formula; space group; system; lab value; theory; volume [Å³/atom]
Mg₃Pd₄In₂; R3̄m; -; -; r2SCAN+rVV10; 17.7
ZrCuGe2; P4/nmm; -; -; r2SCAN; 16.5
UNiSb₂; P4/nmm; -; -; r2SCAN; 22.4
Er₂CuAl; P4/mmm; -; -; r2SCAN; 21.2
CdIn₂SnAs₄; I4̄2m; -; -; HSEsol; 27.6
Th₅Ru₁₉P₁₂; P6̄2m; -; -; r2SCAN; 15.3
Mg₂ZnO₃; Cmc2₁; -; -; HSE06; 11.8
ordered V₃Sb₀.₂P₁₂.₈; C2; -; -; r2SCAN; 16.8
BaCa₂Cl₆; P3̄1m; -; -; r2SCAN+rVV10; 31.0
KTiTaO5; Pnma; -; -; r2SCAN; 14.2
Zr₄C₃N; R3̄m; -; -; r2SCAN+rVV10; 12.8
K2Cu2GeSe4; Ibam; -; -; r2SCAN+rVV10; 23.9
CaZn11Ti24O60; Imm2; -; -; r2SCAN; 13.3
Ba₈Sr₇Bi₈In₈TiO₄₈; P1; -; -; B3LYP; 15.4
LiSc4Pd3Pt24; P4/mmm; no spin; -; r2SCAN; 15.4
PtC₈S₄F₁₂; P2₁/c; -; volume = 14.85 Å³/atom (150 K, diffraction); r2SCAN+rVV10; 14.0